compound  space group  case  functional  remark  atomic volume [Å³/atom]  expt.
Ti3Cr2Si2C7  R3m  -  SevenNet-l3i5 (machine-learned potential)  -  11.6  -
RuSn2  #140  -  PET-OMat-S (machine-learned potential)  -  20.1  volume = 19.37 Å³/atom (diffraction)
Rh3AsP  #24  (100) biaxial strain, ε = +1.6%  PBEsol  -  14.6  -
CsYSnCl6  #149  (0001) biaxial strain, ε = -0.75%  mBEEF  -  37.6  -
CrFe4Cu  #216  -  PET-OMat-S (machine-learned potential)  -  12.1  -
LiAgAlGaS4  #82  -  r²SCAN  -  20.5  -
In2BiSbSe4  #10  (001) biaxial strain, ε = -0.8%  r²SCAN  -  27.7  -
HfPdZn2  #216  -  PBEsol  -  15.5  -
Fr2PbCl4  #139  -  HSE06  -  41.3  -
lanthanum oxide  #167  -  HSE06  -  17.5  La2O3 (Ia-3): volume = 18.62 Å³/atom (diffraction)
Pd2CuIn  #139  -  HSE06  -  15.4  -
KNaSr2Br6  #146  -  r²SCAN  -  36.5  -
barium aluminate  #182  uniaxial [1-100] strain of +1.5%  r²SCAN  -  15.0  unstrained BaAl2O4 (P6322): volume = 14.82 Å³/atom (diffraction)
MgCu2O3  Pmmn  -  MACE-MPA-0 (machine-learned potential)  -  10.4  volume = 9.94 Å³/atom (diffraction)
Mg2AuGaSe4  #121  -  PBEsol  -  25.0  -
KICl2  P63/mmc  -  PET-OMAD-S (machine-learned potential)  -  41.1  KICl2 (P21/c): volume = 33.47 Å³/atom (diffraction)
La2HfZrGe2  #12  -  MACE-MPA-0 (machine-learned potential)  -  25.5  -
NiAs-type cobalt(II) sulfide  #194  -  TPSS  -  12.4  volume = 12.66 Å³/atom (diffraction)
SrYSi4  #119  -  HSE06  -  21.1  -
MgZnHg4Se4Te2  #8  at 8 GPa  HISS  -  25.4  -
ScSnO2  R-3m  -  r²SCAN  -  14.9  -
GaAl2BN4  I-4  -2% biaxial strain in the (001) plane  AM05  -  9.2  -
Ba2SrNa  #47  -  HSE06  doubtful: it relaxed to a cell whose proportions differ from the given one's by over 8%  58.5  -
In3GaN2Sb2  #12  -  LDA  -  19.3  -
Ta3NbAu6  #38  -  PBEsol  -  17.0  -
K2YO6I  #225  (001) biaxial strain, ε = +2%  LDA  -  14.3  -
ZrSn2S2Se4  P3m1  -2.4% uniaxial strain along [0001]  HSE06+D3(BJ)  -  23.0  -
TaNi2Al  #225  -  r2SCAN+rVV10  -  13.0  -
RuRhP  #216  -  HSE12  -  13.6  -
Sr2Ni2Ru2Si3Ge  #5  (001) biaxial strain, ε = +0.75%  r2SCAN+rVV10  -  17.7  -
Mn2RhGe  #123  -  PET-OMat-S (machine-learned potential)  -  13.2  -
Ba2ZrGeO6  #225  -  r²SCAN  -  13.2  -